Calculated properties

Q: What does PBEsol+D3 give for AlIn₆Sb₇ [R3m] (ε_[0001] = +2%, uniaxial)?
A: The volume is 34.0 Å³ per atom.

Q: What does r²SCAN+rVV10 give for PbGaIO₆ [P312]?
A: The volume is 13.6 Å³ per atom.

As measured, PbS (Fm-3m) has a volume of 26.06 Å³/atom (250 K, diffraction).
Task: estimate the r2SCAN result for B1 lead monosulfide.
Answer: volume 26.6 Å³ per atom

Task: estimate the RPA@r²SCAN result for SnAu₄Sr [F4̄3m].
Answer: formation energy -0.40 eV per atom

Q: What does LDA give for fcc metallic silver (+0.75% equibiaxial strain in (111))?
A: The density of states within about 0.2 eV of the Fermi level is 0.257 states/eV per atom and the mean Fermi velocity is 14.42 10⁵ m/s.

Task: estimate the TM result for Co₄NbSc [F4̄3m].
Answer: formation energy -0.19 eV per atom

In the lab, unstrained ZnAl2O4 (Fd-3m) shows a volume of 9.44 Å³/atom (diffraction).
Q: What does rigid-ion Morse (force field) give for zinc aluminate spinel [Fd3̄m] (ε_[110] = -0.5%, uniaxial)?
A: The volume is 9.3 Å³ per atom.

Q: What does HSE06 give for Al₅Ag₆Ta [Cmmm]?
A: The density of states within about 0.4 eV of the Fermi level is 0.301 states/eV per atom.